Simulation summary

Q: What does GGA-PBEsol give for TlInAsBr in Fmmm (-1% biaxial strain in the (100) plane)?
A: The density of states at the Fermi energy is 0.255 states/eV per atom, the E_strain is 0.969 meV/atom and the avg. in-plane stress (+ = tension) is -0.379 GPa.

Q: What does PBE0 give for HfZrTi2Se8 in C222?
A: The calculated band-gap energy is 0.74 eV.

Q: What does GFN1-xTB (tight binding) give for TiMoS2Se2 in P3m1 (ε_[1-100] = -0.5%, uniaxial) (remark: doubtful: it relaxed to a cell whose proportions differ from the given one's by over 8%)?
A: The V/N is 18.5 Å3/atom.

Q: What does GGA-PBE give for 51R-SiC?
A: The calculated minimum direct band gap is 3.093 eV.
Experiment gives SiC (3C, F-43m) a smallest direct gap of 6.0 eV (298 K).

Task: estimate the GGA-PBEsol result for Mn3Se2 in P4mm.
Answer: V/N 15.1 Å3/atom

Task: estimate the r2SCAN0 result for alpha′-NaV2O5 (relaxed from the Pmn2_1 phase).
Answer: calculated band-gap energy 2.04 eV
When NaV2O5 (Pmmn) is measured, the optical gap is 0.9 eV (single crystal, 300 K, ellipsometry).

Task: estimate the GGA-PBE result for Be2TaScGa2 in P-3m1 (at p = 4 GPa).
Answer: density of states N(E) averaged over approximately E_F ± 0.2 eV 0.387 states/eV per atom

Task: estimate the LAK result for FeNbO4 in Cmmm (antiferromagnetic order between adjacent (110) planes).
Answer: largest single-site spin moment (m_max) 4.155 Bohr magnetons

Task: estimate the r2SCAN+rVV10 result for SnO in F-43m (remark: doubtful: it includes the strain energy of another functional's geometry).
Answer: ΔE_f -0.84 eV atom⁻¹
In the lab, SnO (P4/nmm) shows a formation enthalpy of -69.8 kcal/mol (298 K).

Task: estimate the LDA result for Sn7Ge in P-43m.
Answer: density of states N(E) averaged over approximately E_F ± 0.2 eV 0.074 states/eV per atom

Task: estimate the PBE+D3(BJ) result for HAlO2 in Pmmn.
Answer: isotropic shear modulus μ (Hill approximation) 51.88 GPa, Hill-averaged Young's modulus 129.6 GPa and energy relative to the Pnma phase 60.36 meV/atom
In experiments on HAlO2 (Pmn21), the shear modulus is 145.2 GPa (single crystal, Brillouin scattering).

Task: estimate the GGA-PBEsol result for HfTiTa2Nb2C6 in P3m1 (+2.4% uniaxial strain along [0001]).
Answer: density of states N(E) averaged over approximately E_F ± 0.4 eV 0.311 states/eV per atom, E_strain 9.019 meV/atom and uniaxial normal stress (compression negative) 10.95 GPa